Calculations on ZrWN [P3m1] with PET-OMat-S (machine-learned potential) yield a bulk modulus of 223 GPa.
With DFT (PBEsol), we obtain for Y₄Sb₃P [Pm3̄m] a bulk modulus of 70 GPa.
With DFT (PBEsol), we obtain for CsCl-type RhY a bulk modulus of 122 GPa.
Calculations on LiMgRhSn [F-43m] with PET-OMAD-S (machine-learned potential) yield a bulk modulus of 92 GPa.
With revPBE+D3(BJ), we obtain for AlB2-type LuB2 [P6/mmm] a bulk modulus of 188 GPa.
With DFT (PBEsol), we obtain for Pt₄Te₃S [I4̄2m] a bulk modulus of 103 GPa.
Calculations on AlB2-type titanium diboride [P6/mmm] with DFT (PBEsol) yield a bulk modulus of 266 GPa. In experiments on it, the bulk modulus is 260 GPa (powder, high-pressure X-ray diffraction).
With DFT (PBE), we obtain for rock-salt rubidium chloride [Fm3̄m] (at 1 GPa) a bulk modulus of 19 GPa. As measured, RbCl (NaCl structure, Fm-3m) at ambient pressure has a bulk modulus of 15.6 GPa (298 K, adiabatic).